DFT results

rhombohedral IrCo2NiSi8 (R3m, rhombohedral); PET-OMat-S (machine-learned potential); atomic volume 13.6 Å3/atom
hexagonal lanthanum monoarsenide (P63/mmc, hexagonal), wurtzite-type initial configuration; SevenNet-0 (machine-learned potential); atomic volume 36.2 Å3/atom [expt.: LaAs (Fm-3m): volume 28.72 Å³/atom (diffraction)]
Ca3ZnS4 (Pm-3m); r2SCAN; atomic volume 21.7 Å3/atom
SnS2 (I-42d), +1.2% biaxial strain in the (001) plane; SevenNet-0 (machine-learned potential); atomic volume 31.0 Å3/atom
orthorhombic NbCoCu (Imma, orthorhombic), (001) biaxial strain, ε = -0.8%; PBEsol; atomic volume 12.7 Å3/atom
orthorhombic W2AlN3 (Immm, orthorhombic); PET-MAD-S 1.6 (machine-learned potential); atomic volume 9.5 Å3/atom
rhombohedral ZrSn3S8 (R-3m, rhombohedral), (0001) biaxial strain, ε = +3%; PET-OMAD-S+D3(BJ) (machine-learned potential); atomic volume 22.8 Å3/atom
CaAl2SnO6 (R32), at 7.5 GPa; SevenNet-0 (machine-learned potential); atomic volume 9.8 Å3/atom